Computed values

Mn15Si26 (space group I-42d) by AM05 → lattice constant a 5.429 Å, lattice constant c 64.283 Å [experiment: a = 5.525 Å (298 K)]
Co2TiGa (space group Fm-3m) by DFT (r2SCAN) → lattice constant a 5.816 Å [experiment: a = 5.85 Å]
CsLiSO4 (cesium lithium sulfate) (space group Pnma) by vdW-DF3-opt2 → lattice constant a 8.540 Å, lattice constant b 5.447 Å, lattice constant c 9.576 Å [experiment: a = 8.82, b = 5.456, c = 9.456 Å (diffraction, on the paper's own axes)]
rhombohedral gallium fluoride by r²SCAN0 → lattice constant a 4.950 Å, lattice constant c 12.999 Å [experiment: a = 5.012, c = 12.99 Å (293 K, diffraction)]
TiBe12 (titanium beryllide) (space group I4/mmm) by HSEsol → lattice constant a 7.291 Å, lattice constant c 4.112 Å [experiment: a = 7.36, c = 4.195 Å (ThMn12 type)]
MnNb2O6 (manganese niobate) (space group Pbcn) by DFT (PBE) → lattice constant a 14.447 Å, lattice constant b 5.823 Å, lattice constant c 5.098 Å [experiment: a = 14.424, b = 5.761, c = 5.084 Å (diffraction, on the paper's own axes)]
CaZn2P2 (space group P-3m1) by rev-vdW-DF2 → lattice constant a 4.019 Å, lattice constant c 6.774 Å [experiment: a = 4.038, c = 6.836 Å (diffraction)]
alpha-bismuth niobate by r²SCANh → lattice constant a 5.693 Å, lattice constant b 11.715 Å, lattice constant c 5.001 Å [experiment: a = 5.683, b = 11.717, c = 4.985 Å (diffraction, on the paper's own axes)]
AlB2-type vanadium diboride (space group P6/mmm) by optB86b-vdW → lattice constant a 2.991 Å, lattice constant c 3.019 Å [experiment: a = 2.998 Å]
Tl3PS4 (space group Pnma) by B3LYP (remark: it relaxed far from the starting structure) → lattice constant a 9.488 Å, lattice constant b 11.638 Å, lattice constant c 9.452 Å [experiment: a = 8.733, b = 10.849, c = 8.959 Å (diffraction, on the paper's own axes)]
alpha-arsenic telluride by r²SCANh → lattice constant a 15.102 Å, lattice constant b 4.007 Å, lattice constant c 10.222 Å, cell angle β 93.38 degrees [experiment: a = 14.4 Å (300 K, on the paper's own axes)]
Sm2Ti2O5S2 (space group I4/mmm) by optB86b-vdW → lattice constant a 3.817 Å, lattice constant c 23.044 Å [experiment: a = 3.819, c = 22.964 Å (diffraction)]
CeB6 (space group Pm-3m) by SCAN → lattice constant a 4.119 Å [experiment: a = 4.141 Å (CaB6 type, single crystal, slightly off-stoichiometric, mean Ce0.99B6 or CeB5.84, X-ray diffraction)]
perovskite potassium copper fluoride (space group I4/mcm) by r²SCAN+rVV10 → lattice constant a 5.778 Å, lattice constant c 7.793 Å [experiment: a = 5.855, c = 7.846 Å (tetragonal perovskite, 295 K)]
ZrGeTe4 (space group Cmc21) by DFT (LDA) → lattice constant a 3.930 Å, lattice constant b 15.649 Å, lattice constant c 10.815 Å [experiment: a = 3.979, b = 15.93, c = 10.996 Å (150 K, diffraction, on the paper's own axes)]
C15 LaIr2 by rev-vdW-DF2 → lattice constant a 7.695 Å [experiment: a = 7.694 Å (single crystal, single-crystal X-ray diffraction)]